Calculated properties

We ran r2SCAN+rVV10 on Rb2BaGeTe4 (P212121) and found that its shear modulus μ is 9 GPa and its modulus of elasticity is 24 GPa.
We ran r2SCAN+U on NaLiAg<sub>6</sub>Ni<sub>2</sub>Pd<sub>2</sub>O<sub>12</sub> (R3) and found that its crystallographic density D<sub>x</sub> is 7.00 g/cm3.
We ran evGW0 on AlSi<sub>2</sub>C<sub>2</sub>N (P6<sub>3</sub>mc) and found that its calculated VBM–CBM gap is 4.39 eV.
When Lu<sub>2</sub>Si<sub>2</sub>O<sub>7</sub> (lutetium pyrosilicate) (P4<sub>1</sub>2<sub>1</sub>2) is calculated with DFT-HSE06, the calculated direct band gap is 7.14 eV. In the lab, Lu2Si2O7 (C2/m) shows an optical gap of 7.15 eV (10 K, exciton peak in synchrotron VUV luminescence excitation).